Computed values

- LiAlSe2(110) (#122), thickness t = 6.2 Å: DFT (LDA) electron affinity 3.79 eV
- Ti3Te (#1): r²SCAN+SOC DOS within ~0.4 eV of EF 0.814 states/eV per atom
- Mg2CdZn2S5 (#119): r²SCAN+D3(BJ)-ATM E_f -1.25 eV per atom
- Ta2MoZn (#123): DFT-HSE06 DOS within ~0.4 eV of EF 0.320 states/eV per atom
- Ta4Mo3 (#160): DFT-r2SCAN a-axis length 4.569 Å, c 19.56 Å, density 14.25 g/cm3, nearest-neighbor distance averaged over all atoms 2.740 Å, minimum nearest-neighbour distance 2.702 Å
- C16 Al2Cu, Mg incorporated on the Cu sublattice (MgCu), 6.25% Mg-doped: HSEsol (remark: doubtful: the k-mesh, or the interpolation on it, may be too coarse) DOS within ~0.4 eV of EF 0.286 states/eV per atom
- CaZn4Al2(101) (#139), thickness t = 12.3 Å: optB88-vdW (remark: doubtful) DOS within ~0.2 eV of EF 0.450 states/eV per atom
- Cu3AsS4 (P-43m), Cd substituting for As, 1 in 4: DFT-PBEsol DOS within ~0.4 eV of EF 0.456 states/eV per atom
- Hf2CSb(11-20) (#166), thickness t = 8.5 Å: DFT-r2SCAN E_vac − EF 4.14 eV
- ScNbCo2Sb2 (#31): DFT-PBEsol lowest ω_opt(Γ) (< 0 if imaginary) 99.16 cm⁻¹
- Rb2AgNbSe4(100) (#70), thickness t = 6.0 Å: PET-OMat-S (machine-learned potential) γ_surf 0.67 J/m2
- La3Rh2AgIn3(10-10) (#189), thickness t = 19.6 Å: SG4 E_vac − EF 2.60 eV
- In5GaSe6 (#156): BEEF-vdW calculated widest DOS gap near the Fermi level EF 0.412 eV, calculated HOMO-LUMO energy gap ΔEHL 0.412 eV
- Be2Sn2P3As (#5), Pb incorporated on the Sn sublattice (PbSn), substitution level 1/12: DFT-HSE06 calculated widest DOS gap near the Fermi level EF 1.350 eV, calculated HOMO-LUMO energy gap ΔEHL 1.350 eV
- M-type LuTaO4 (#15), Bi incorporated on the Lu sublattice (BiLu), substitution level 1/4: DD-RSH-CAM calculated widest DOS gap near the Fermi level EF 5.873 eV, calculated HOMO-LUMO energy gap ΔEHL 5.873 eV
- Pu4S3OF4 (#121): SevenNet-l3i5 (machine-learned potential) (remark: doubtful: the cell and its end members may not have kept one structure) formation energy referenced to the P4/nmm phases of PuOF and PuSF 91.07 meV atom⁻¹
- LiPtIn2 (#225), neutral Pt vacancy (VPt), 32-atom supercell, referenced to the pure elements: DFT-PBEsol (remark: doubtful) formation energy E_f 2.21 eV
- In3Al5N6P2 (#156), neutral Al on the In site (AlIn) (site 2 of 3), simulation box of 64 atoms: vdW-DF2 DOS within ~0.4 eV of EF 0.060 states/eV per atom
- triclinic Ag2Mo2O7, Mn incorporated on the Ag sublattice (MnAg) (5-fold site), substitution level 1/8: DFT-r2SCAN (remark: doubtful: the moment doesn't fit the electron count, so bands are partly filled on this k-mesh) calculated widest DOS gap near the Fermi level EF 1.158 eV, calculated HOMO-LUMO energy gap ΔEHL 0.000 eV; vs experiment: undoped Ag2Mo2O7 (P-1): band gap 2.63 eV (diffuse reflectance)
- Ni8P (#139): DFT-r2SCAN (remark: doubtful) V/N 10.4 Å³/atom
- Co4Cu (#187), Ag incorporated on the Cu sublattice (AgCu), 25% Ag-doped: HISS (remark: doubtful: the cell isn't fully relaxed) DOS within ~0.4 eV of EF 0.298 states/eV per atom, spin polarization near the Fermi level -25.53 %, total magnetic moment per cell 30.4 Bohr magnetons, highest spin moment of any atom 2.201 Bohr magnetons
- U2Ir2Sn (P4/mbm), (100) surface, 3.8 Å film: BEEF-vdW E_vac − EF 3.68 eV
- WMo2O6(100) (#136), thickness t = 4.9 Å: DFT-r2SCAN γ_surf 1.67 J/m2
- NiAlGe (#216), Pd incorporated on the Ni sublattice (PdNi), substitution level 1/8: DFT-PBEsol DOS within ~0.4 eV of EF 0.326 states/eV per atom